Calculated properties

| compound | space group | case | functional | remark | result | observed |
|---|---|---|---|---|---|---|
| GaBP2 | R3m, No. 160 | - | DFT (r2SCAN) | - | S-wave velocity of the polycrystalline material 4.746 km/s; Debye temperature derived from elastic moduli 621.9 K | - |
| MnSTe | F-43m, No. 216 | - | LAK | - | mean atomic volume 20.3 Å^3/atom | - |
| double perovskite La2FeCoO6 | R-3, No. 148 | - | r²SCAN+SOC | - | calculated electronic band gap 1.16 eV | - |
| MgPb2 | Pnma, No. 62 | - | DFT (PBEsol) | - | calculated electronic band gap 0.00 eV | - |
| Pt3O4 | Pm-3n, No. 223 | - | SG4 | - | average DOS within approximately ±0.4 eV of the Fermi level 0.660 states/eV per atom | - |
| hexagonal close-packed Pd | - | - | PET-OMat-S (machine-learned potential) | - | mean atomic volume 15.4 Å^3/atom | Pd (Fm-3m): volume 14.71 Å³/atom (diffraction) |
| C6H9FO4 | P2_12_12_1, No. 19 | at 4 GPa | AK13 | - | calculated electronic band gap 4.77 eV | - |
| MgGeZn4O6 | P3, No. 143 | on the lattice of MgCdZn4O6 | DFT (PBEsol) | doubtful: a control may not isolate what it is meant to, or may not be quite as described | calculated minimum direct energy gap 1.700 eV | - |